Task: estimate the HISS result for Au4BC (P4/mmm).
Answer: calculated band gap E_g 0.0 eV

Q: What does evGW0@r²SCAN give for SbBr3 (antimony tribromide) (P-1) (at a pressure of 3 GPa)?
A: The calculated band gap E_g is 3.0 eV.

Q: What does DD-r²SCANH give for half-Heusler CoTiAs (F-43m) (at a pressure of 16 GPa)?
A: The calculated band gap E_g is 1.8 eV.

Task: estimate the HSE06+D3(BJ) result for ordered Zr0.75Ti0.25Se0.5Te1.5 (P2/m).
Answer: calculated band gap E_g 0.0 eV

Task: estimate the DFT-PBEsol result for Al2CaSe4 (Cccm).
Answer: calculated band gap E_g 2.8 eV

Task: estimate the r²SCAN+rVV10 result for SnCr2MgO6 (R3) (cell parameters taken from MnCr2SnO6).
Answer: calculated band gap E_g 2.3 eV

Task: estimate the GW (G0W0 from HSE06) result for Zn2BeHgS2Se2 (P2) (shear strain of +1.5% between the [001] and [010] directions).
Answer: calculated band gap E_g 2.4 eV

Task: estimate the DFT-HSE06 result for ordered SrTa0.5Nb0.5F7 (Pm) (biaxially strained by +0.75% in the (001) plane).
Answer: calculated band gap E_g 6.9 eV

Task: estimate the DFT-HSE06 result for PdIn2 (P4/mmm).
Answer: calculated band gap E_g 0.0 eV

Task: estimate the DFT-HSE06 result for RhB (P63/mmc).
Answer: calculated band gap E_g 0.0 eV

Task: estimate the DFT-r2SCAN result for ordered CdSiP0.5Sb0.5As (C2) (+1% uniaxial deformation along [010]).
Answer: calculated band gap E_g 0.9 eV

Q: What does vdW-DF-cx give for CoPt2Ni (P4/mmm)?
A: The calculated band gap E_g is 0.0 eV.

Task: estimate the HISS result for TiHfSi (P-62m).
Answer: calculated band gap E_g 0.0 eV

Q: What does DFT-HSE06 give for PtRb2Se2 (Immm) (cell parameters taken from Rb2PtS2)?
A: The calculated band gap E_g is 2.1 eV.

Q: What does RS-DDH give for Sr3Na3AsSb2 (P-62m) (cell parameters taken from Na3Ba3AsSb2)?
A: The calculated band gap E_g is 1.3 eV.

Task: estimate the HSEsol result for ZnFeRuY2 (Imm2).
Answer: calculated band gap E_g 0.0 eV

Q: What does DFT-r2SCAN give for MoAuAl (I4mm) (on the lattice of NbAuAl)?
A: The calculated band gap E_g is 0.0 eV.

Task: estimate the HSE06+D3(BJ) result for TiTeSe2S2 (P-1) (biaxially strained by +2.4% in the (100) plane).
Answer: calculated band gap E_g 0.5 eV

Q: What does MN12-SX give for ScIn4N5 (I4/m)?
A: The calculated band gap E_g is 1.1 eV.

Task: estimate the DFT-HSE06 result for Zn4SSeTe2 (Cm) (+3% uniaxial strain along [010]).
Answer: calculated band gap E_g 1.2 eV

Task: estimate the WC result for GaAgGeSe4 (I-4).
Answer: calculated band gap E_g 1.0 eV
When Ag0.5Ga0.5Ge0.5Se2 (alloy, I-42d) is measured, the band gap is 1.85 eV (optical absorption).

Q: What does DFT-HSE06 give for Cs2HgF5 (P4/mmm)?
A: The calculated band gap E_g is 0.0 eV.

Q: What does DFT-HSE06 give for indium antimonide-I?
A: The calculated band gap E_g is 0.3 eV.
In the lab, it shows a band gap of 0.17 eV (ZnS type, 298 K).

Q: What does DFT-HSE06 give for PdRh2Ti3 (P4/mmm)?
A: The calculated band gap E_g is 0.0 eV.